DFT results

formula	symmetry	case	functional	remark	result	measured
TaVO5	P21/m	-0.5% uniaxial strain along [100]	DFT (PBEsol)	-	average volume per atom 13 Å³/atom	unstrained TaVO5 (Pnma): volume = 16.19 Å³/atom (diffraction)
ordered In₀.₅Al₀.₅N	P3m1	biaxially strained by +1% in the (112̄0) plane	DFT (PBEsol)	-	average volume per atom 13 Å³/atom	-
HfWO₅	Pmc2₁	lattice fixed to that of TiWO₅	HSEsol	-	calculated direct band gap 4.397 eV	-
BiSbSeTe₂	-	atomically thin sheet	HSEsol	-	calculated band gap 1.1 eV	-
Ta5WC6	C2/m	-	PET-OMat-S (machine-learned potential)	-	Hill-averaged shear modulus G_H 176.9 GPa; Young's modulus E in the Hill approximation 449.8 GPa; Poisson's ratio (Hill) 0.272; polycrystalline P-wave velocity 6.242 km s⁻¹; isotropic aggregate V_S 3.495 km s⁻¹; θ_D^el 519.4 K	-
Sn₂HfTiO₆	Amm2	uniaxially strained by +1.2% along [001]	LAK	doubtful	CBM effective mass 1.29 mₑ	-
BiSbSe₃	-	atomically thin sheet	DFT (PBE)	-	mean in-plane stiffness (2D Young's modulus) 62.85 N/m	-
InB₃Sb₄	R3m	-	r2SCAN meta-GGA	-	average volume per atom 22 Å³/atom	-
Ca₂PbHf₃O₉	P4/mmm	-	DFT (PBE)	-	density 7.666 g/cm3; nearest-neighbor distance averaged over all atoms 2.218 angstrom; cell parameter a 4.116 angstrom; c lattice constant 12.36 angstrom; average distance from the Ca site to its 12 nearest neighbors 2.890 angstrom	-
Hf₂TiN₂O	I4/mmm	external pressure of 8 GPa	DFT (PBEsol)	-	D(E) averaged from about 0.2 eV below to about 0.2 eV above E_F 0.445 states/eV per atom	-
PbHfO₃	P4mm	-	DFT (PBE)	-	total energy with respect to the Pm3̄m structure -27.54 meV per atom	-
LuTa₃O₉	P2₁/m	biaxially strained by -0.75% in the (100) plane	r2SCAN meta-GGA	-	calculated direct band gap 4.056 eV	-
Li₂Ag₄O₃	P3̄m1	external pressure of 4 GPa	DFT (PBEsol)	-	D(E) averaged from about 0.2 eV below to about 0.2 eV above E_F 0.457 states/eV per atom	-
In₂AlAs₃	P3m1	-	DFT (PBE)	-	bulk elastic modulus 50 GPa	-
VGeO₄	Cmmm	-	DFT (PBEsol)	doubtful: it includes the strain energy of another functional's geometry	E_f -2.1 eV/atom	-
AlPS₄	I4̄	-	DFT (PBEsol)	-	E_f -0.6 eV/atom	-
AgV₃O₈	P2₁/m	-	PBE+U	-	E_f -2.1 eV/atom	-
GaIn₅N₆	P3m1	uniaxially strained by +1.2% along [0001]	DFT (PBEsol)	-	average volume per atom 15 Å³/atom	-
FeB-type MnB	Pnma	+3% biaxial strain in the (001) plane	DFT (PBEsol)	doubtful	ΔE vs. the undeformed cell 24.61 meV per atom	-
wurtzite GaAs	P6₃mc	-	PW91	-	lowest Γ-point phonon frequency excluding acoustic modes (imaginary reported as negative) 55.88 cm-1	-
TaPt₃	Pm3̄m	-	DFT (PBEsol)	-	D(E) averaged from about 0.2 eV below to about 0.2 eV above E_F 1.259 states/eV per atom; mean Fermi speed 2.567 10⁵ m/s; Hill-averaged shear modulus G_H 81.67 GPa; Young's modulus E in the Hill approximation 224.1 GPa; second-order elastic constant C11 404.4 GPa; second-order elastic constant C12 236.1 GPa	-
NaNbS2	P63/mmc	-	HSE06@PBE	-	calculated direct band gap 1.844 eV	-
ordered In₀.₅Ga₀.₅S	R3m	-	PBE+D3	-	harmonic mean of the directional hole effective masses 0.292 mₑ; Hill-averaged shear modulus G_H 18.48 GPa; Young's modulus E in the Hill approximation 46.30 GPa; second-order elastic constant C11 84.31 GPa; second-order elastic constant C12 25.04 GPa	-
CoNi2Si6	Immm	-1.6% biaxial strain in the (001) plane	GFN1-xTB (tight binding)	-	average volume per atom 14 Å³/atom	-
ordered Ge₀.₂₅Si₀.₇₅O₂	Cmmm	+3% biaxial strain parallel to (001), zero out-of-plane strain	HSE06@PBE	-	calculated direct band gap 5.279 eV	-
YZnGaO₄	R3m	+1.6% biaxial strain parallel to (101̄0), zero out-of-plane strain	BLYP	doubtful	harmonic mean of the directional hole effective masses 1.732 mₑ	-
zinc blende CdTe	-	uniaxially strained by -2.4% along [111]	PET-OMAD-S (machine-learned potential)	-	average volume per atom 34 Å³/atom	unstrained CdTe (F-43m): volume = 34.01 Å³/atom (diffraction)
Fe₂S₃	R3̄c	uniaxially strained by +3% along [0001]	PET-MAD-S 1.6 (machine-learned potential)	-	ΔE vs. the undeformed cell 3.590 meV per atom; uniaxial stress (tension positive) 2.733 GPa	-
WAl₂B₂	Imm2	lattice fixed to that of CrAl₂B₂	DFT (PBEsol)	doubtful	D(E) averaged from about 0.2 eV below to about 0.2 eV above E_F 0.094 states/eV per atom	-
NbSiC₂	R3m	Pm chemical order, 50% hetero-pairs	DFT (PBE)	-	c lattice constant 15.82 angstrom; density 4.855 g/cm3; nearest-neighbor distance averaged over all atoms 1.967 angstrom	-
V3Se4	C2/m	spins ferromagnetic	DFT (PBE)	-	net magnetization 0.3 μB/atom	-
AgGaOS	Pmm2	-3.6% biaxial strain parallel to (010), zero out-of-plane strain	PET-MAD-S 1.6 (machine-learned potential)	-	ΔE vs. the undeformed cell 32.97 meV per atom; mean in-plane stress (negative in compression) -9.142 GPa	-